DFT results

Crystal	Symmetry	Case	Theory	Remark	Result	measured
C3Se8	P-1, triclinic	at 2 GPa	rev-vdW-DF2	-	calculated electronic band gap 0.73 eV	-
C5H11NO5	Cc	at 2 GPa	rVV10	-	atomic volume 7.6 Å3/atom	C5H11NO5 (Cc) at ambient pressure: volume 8.36 Å³/atom (122 K, diffraction)
MgSc5Cu3Ni3	Imm2	-	r2SCAN meta-GGA	-	enthalpy of formation -0.34 eV per atom	-
Ti2VIr2CoAl2	I-4	-	PET-OMat-S (machine-learned potential)	-	aggregate shear-wave velocity VS 3.090 km s⁻¹; Debye temperature (elastic) 424.6 K	-
TiPt6Sn	P4/mmm, tetragonal	-	DFT (PBEsol)	-	enthalpy of formation -0.66 eV per atom	-
La2CrAlO6	P4/mmm, tetragonal	-	HSE06+BSE	not the ground state; doubtful	binding energy Eb of the lowest-energy direct exciton 2.106 eV	-
CaIn2CdCl6	R3	-	PET-OMAD-S (machine-learned potential)	-	bulk elastic modulus 26 GPa	-
V6Ga2C	P4/mmm, tetragonal	-	AM05	doubtful: it includes the strain energy of another functional's geometry	enthalpy of formation -0.33 eV per atom	-